DFT results

Task: estimate the HISS result for intermetallic CaMgAu2 (space group P4/mmm, no. 123) (+3.6% shear deformation between [100] and [001]) (remark: without LO-TO splitting).
Answer: top optical phonon 234 cm-1

Task: estimate the DFT-PBEsol result for KLiSnS2 (potassium lithium tin sulfide) (space group C2/m, no. 12) (at 4 GPa) (remark: without LO-TO splitting).
Answer: top optical phonon 497 cm-1

Q: What does DFT-PBEsol give for ZnRhF6 (space group R-3) (remark: without LO-TO splitting)?
A: The top optical phonon is 598 cm-1.

Q: What does PET-OMat-S (machine-learned potential) give for intermetallic Sc3Au (space group Pm-3n, no. 223) (remark: without LO-TO splitting)?
A: The top optical phonon is 283 cm-1.

Q: What does DFT-PBEsol give for intermetallic TiIn (space group P4/mmm, no. 123) (remark: without LO-TO splitting)?
A: The top optical phonon is 241 cm-1.

Task: estimate the DFT-r2SCAN result for GaIn2PAs2 (space group I-4m2, no. 119) (remark: without LO-TO splitting).
Answer: top optical phonon 318 cm-1

Task: estimate the DFT-r2SCAN result for niobium monoselenide (NbSe) (space group P-6m2, no. 187) (same cell size and shape as NbS) (remark: without LO-TO splitting).
Answer: top optical phonon 346 cm-1

Task: estimate the DFT-PBEsol result for Zr4PdPt (space group P4/mmm) (remark: without LO-TO splitting).
Answer: top optical phonon 231 cm-1

Q: What does DFT-r2SCAN give for InAl6N7 (space group R3m) (remark: without LO-TO splitting)?
A: The top optical phonon is 885 cm-1.

Task: estimate the DFT-r2SCAN result for ferrous sulfide (FeS) (space group P63/mmc, no. 194) (remark: without LO-TO splitting).
Answer: top optical phonon 359 cm-1

Task: estimate the SevenNet-l3i5 (machine-learned potential) result for Cu3SbS4 (space group P-43m, no. 215) (remark: without LO-TO splitting).
Answer: top optical phonon 291 cm-1
Experiment gives Cu3SbS4 (I-42m) a highest zone-centre phonon of 340 cm⁻¹ (nanostructure, micro-Raman).

Q: What does DFT-PBEsol give for Sc2SnN (space group Immm) (remark: without LO-TO splitting)?
A: The top optical phonon is 546 cm-1.

Q: What does DFT-r2SCAN give for Cs2PoBrCl5 (space group I4mm, no. 107) (under biaxial strain of +2% in the (100) plane) (remark: without LO-TO splitting)?
A: The top optical phonon is 274 cm-1.

Q: What does BLYP give for full-Heusler SnCo2Ti (remark: without LO-TO splitting)?
A: The top optical phonon is 194 cm-1.

Q: What does PET-OMat-S (machine-learned potential) give for HfTaSi2 (hafnium tantalum silicide) (space group P4/mmm, no. 123) (remark: without LO-TO splitting)?
A: The top optical phonon is 317 cm-1.

Q: What does r2SCAN+rVV10 give for MoZrSe3Te (space group P3m1, no. 156) (under biaxial strain of +1% in the (0001) plane) (remark: without LO-TO splitting)?
A: The top optical phonon is 322 cm-1.